compound & symmetry & system & functional & computed smallest valence-to-conduction band gap at the same k-point [eV] & measured \\
\hline
(100)-oriented SnSi$_{2}$Ge$_{3}$ surface & No. 31 & 4.1 Å film, hydrogen-capped & rev-vdW-DF2 & 2.119 & - \\
(11-20)-oriented wurtzite HgS surface & No. 186 & 4.2 Å film & DFT (PBEsol) & 1.500 & bulk HgS (α (cinnabar, hexagonal), P3121): band gap 2.0 eV \\
stishovite (SiO$_{2}$) & - & (100) facet, 8.5 Å film & HSE06@PBE & 6.514 & bulk SiO2 (P42/mnm): optical gap 8.75 eV (single crystal, 290 K, optical absorption threshold) \\
Cd2SSe & Pmn21 & (100) surface, 6.2 Å film & HSE06@PBE & 2.807 & - \\